Calculated properties

Crystal & Space group & Case & Theory & Result & expt. \\
\hline
SnZnZr$_6$ & #200 & - & anisotropic Eliashberg theory in r²SCAN & anisotropic Migdal–Eliashberg critical temperature T$_c$ calculated with r²SCAN 4.2 K & - \\
CrVO4-type GaO$_4$P & #63 & - & r²SCAN+U & bulk modulus 123 GPa & - \\
S$_3$SbTl$_3$ & #160 & - & r²SCAN+rVV10 & computed band gap 1.6 eV & band gap 1.8 eV \\
Sc3AgGa2 & P-3m1 & (01-12) surface & r2SCAN & vacuum work function 3.4 eV & - \\
LiSbS & P4/nmm & (101) surface & r²SCAN+rVV10 & ionization energy 4.4 eV & - \\
Fe7Co & Im-3m & - & r2SCAN & average interband ε$_2$ from 800 to 2500 nm 20.6; spectrally averaged (700–1350 nm) volume-normalised absorption of a small nanosphere in water 6.2 μm² per μm³; spectrally averaged (400–700 nm) volume-normalised absorption of a small nanosphere in water 14.5 μm² per μm³ & - \\
ordered Hg$_{0.2}$Cd$_{0.8}$Se (11$\bar{2}$0) surface & #160 & - & r²SCAN+rVV10 & surface energy per unit area 0.4 J/m2 & - \\
Y5ZrN4 & C2/m & - & r2SCAN & bulk modulus 117 GPa & - \\
ThSiO4 & I41/amd & - & r2SCAN & formation energy from the elements -3.6 eV per atom & formation enthalpy -2144 kJ/mol (powder, 298 K, oxide melt solution calorimetry) \\
Nb8In & I4/mmm & (110) surface & r2SCAN & surface energy per unit area 1.9 J/m2 & - \\
Ge$_3$Ir$_4$La$_2$Zn & #115 & - & r²SCAN, harmonic & one-dimensional root-mean-square displacement of germanium at 298 K from r2SCAN 0.0911 angstrom & - \\
ScAl3N4 & Cm & - & DD-RSH-CAM & computed excess of the smallest direct bandgap over the fundamental bandgap at the DD-RSH-CAM level 0.04 eV & - \\